Computed values

Calculations on Mg2GaAl3O8 (R3m, #160) (+2.4% biaxial strain in the (10-10) plane) with HSE06 yield a calculated direct band gap of 4.983 eV, an orientationally averaged effective hole mass (harmonic average) of 1.456 m_e, an energy difference ΔE with respect to the unstrained lattice of 12.56 meV per atom and a ⟨σ∥⟩ (tension positive) of 8.702 GPa.
With HSE06, we obtain for HgCd6Se5Te2 (R3m) a calculated direct band gap of 0.534 eV.
Calculations on 4H-ZnS (+1.8% shear strain between [0001] and [1-100]) with GLLB-SC yield a calculated direct band gap of 3.551 eV. In the lab, unstrained ZnS (4H, P63mc) shows a band gap of 3.85 eV.
Calculations on Cs4CdSc2Cl12 (R-3m, #166) (+3.38% shear strain between [11-20] and [1-100]) with AM05 yield a calculated direct band gap of 3.482 eV.
With HSE06, we obtain for SiGe3 (Imm2, #44) a calculated direct band gap of 0.771 eV.
With WC, we obtain for B4N3P (Amm2, #38) a calculated direct band gap of 0.496 eV.
Calculations on chalcopyrite AgGaSe2 with HSE06 yield a calculated direct band gap of 1.419 eV and an orientationally averaged effective hole mass (harmonic average) of 0.309 m_e. Experimentally, it has a band gap of 1.83 eV.
Calculations on C20H16Br2 (P-1, #2) (at 1.5 GPa) with r2SCANh yield a calculated direct band gap of 4.157 eV.